CNTi$_2$ (No. 12) by RPA@r2SCAN -> enthalpy of formation -1.38 eV atom⁻¹
AgSe (No. 87) by SCAN -> DOS within ~0.2 eV of E$_F$ 0.327 states/eV per atom
Mg3S2Te (P-3m1) by LAK -> calculated direct band gap 1.962 eV
Ru3NiAl6 (Amm2) by DFT (LDA) -> DOS within ~0.2 eV of E$_F$ 0.373 states/eV per atom
Mn$_2$Mo$_3$Ni$_3$Pt$_2$ (No. 123), +2% biaxial strain parallel to (110) by DFT-PBEsol -> DOS within ~0.2 eV of E$_F$ 0.871 states/eV per atom, DOS spin polarization near E$_F$ -5.64 %, strain energy 8.954 meV atom⁻¹, mean in-plane stress σ$_∥$ (positive = tensile) 5.157 GPa
Ca2HgC3N6 (C2/m) by PET-OMAD-S (machine-learned potential) -> atomic volume 14.1 Å³/atom
GePd$_2$Si (No. 4) by DFT (LDA) (remark: doubtful: it includes the strain energy of another functional's geometry) -> enthalpy of formation -0.40 eV atom⁻¹
wurtzite TeZn, +3% biaxial strain parallel to (11-20) by HSEsol -> calculated direct band gap 1.635 eV; vs lab value: TeZn (P63mc): band gap = 2.3 eV (nanostructure, micro-photoluminescence of single nanowires at room temperature)
Co$_3$Hf$_8$Ni (No. 123), +2.25% (001) biaxial strain, out-of-plane dimension fixed by DFT (r2SCAN) -> net spin moment 0.29 μ_B/atom
Y2Mn3OsSi4 (P-4m2) by DFT (r2SCAN) -> atomic volume 16.1 Å³/atom
AgPd$_5$ (No. 123) by DFT (r2SCAN) -> length of lattice vector a 2.779 angstrom, length of lattice vector c 11.91 angstrom, volumetric mass density 11.55 g/cc, average nearest-neighbour interatomic distance 2.767 angstrom
Co$_2$Ge (No. 62), without spin polarization by DFT-PBEsol -> DOS within ~0.4 eV of E$_F$ 1.140 states/eV per atom, total energy with respect to the ferromagnetically initialised solution 6.04 meV per Co atom
Nb2MoGe2 (P4/mbm) by PET-OMAD-S (machine-learned potential) -> B$_0$ 185 GPa
AlCuTi$_2$ (No. 47), at p = 4 GPa by DFT-PBEsol -> DOS within ~0.2 eV of E$_F$ 0.848 states/eV per atom
IrRhTa$_6$ (No. 200) by hybrid DFT (HSE06) -> calculated E$_g$ 0.00 eV
O$_6$Pb$_2$SnZr (No. 25), +2% biaxial strain parallel to (001) by DFT-PBEsol -> calculated E$_g$ 2.57 eV
GaNi$_3$ (No. 139), -0.75% strain applied along the [110] axis by DFT-PBEsol -> mean Fermi velocity ⟨v$_F$⟩ 1.857 10⁵ m/s, strain energy 0.405 meV atom⁻¹, tension-positive uniaxial stress -1.209 GPa
O$_6$Ru$_2$Sr (No. 162), -0.75% biaxial strain parallel to (11-20) by DFT (r2SCAN) -> atomic volume 13.5 Å³/atom
Nb$_2$SSe (No. 8) by DFT-PBEsol -> enthalpy of formation -0.86 eV atom⁻¹
Ga₈RuU₂ (P4/mmm), +2.4% uniaxial strain along [001] by DFT (r2SCAN) (remark: not the ground state) -> DOS within ~0.4 eV of E$_F$ 0.525 states/eV per atom, DOS spin polarization near E$_F$ 19.88 %, largest local magnetic moment (spin contribution) 2.316 μ_B
KNbS$_3$ (No. 38), -3.6% strain applied along the [001] axis by DFT (LDA) -> atomic volume 21.7 Å³/atom
AgCoCu$_5$ (No. 160) by EAM (force field) -> atomic volume 12.7 Å³/atom
CO$_2$ (No. 225) by rVV10 -> enthalpy of formation 2.10 eV atom⁻¹
Ge$_5$Ta$_4$V$_2$ (No. 72) by hybrid DFT (HSE06) -> atomic volume 15.3 Å³/atom